At the GW (G₀W₀@PBEsol) level, half-Heusler LiMgAs (at 5 GPa) shows a calculated direct gap E<sub>g</sub>,dir of 3.140 eV.
At the HSE06@PBE level, rock-salt LiCl shows a calculated direct gap E<sub>g</sub>,dir of 7.874 eV. As measured, it has a band gap of 9.33 eV.
At the HSE06@PBE level, GaAl<sub>2</sub>As<sub>3</sub> (P3m1) shows a calculated direct gap E<sub>g</sub>,dir of 1.888 eV.
At the DFT-LDA level, stishovite (SiO<sub>2</sub>) (at 8 GPa) shows a calculated direct gap E<sub>g</sub>,dir of 6.078 eV. Experiment gives SiO2 (P42/mnm) at ambient pressure an optical gap of 8.75 eV (single crystal, 290 K, optical absorption threshold).
At the HSE06@PBE level, RbO (P6<sub>3</sub>/mmc) shows a calculated direct gap E<sub>g</sub>,dir of 4.240 eV.
At the GW (G₀W₀@PBE) level, zinc-blende ZnSe (F-43m) (at 1.5 GPa) shows a calculated direct gap E<sub>g</sub>,dir of 2.228 eV. Experimentally, ZnSe (zincblende, F-43m) at ambient pressure has a band gap of 2.67 eV.
At the PBEsol+D3 level, K4HgP2 (R-3m) shows a calculated direct gap E<sub>g</sub>,dir of 1.069 eV.
According to revTPSS, Mg2SiO4 (Fd-3m) (at 7.5 GPa) has a calculated direct gap E<sub>g</sub>,dir of 5.385 eV. In experiments on Mg2SiO4 (forsterite, Pnma) at ambient pressure, the band gap is 8.8 eV (298 K, approximate value).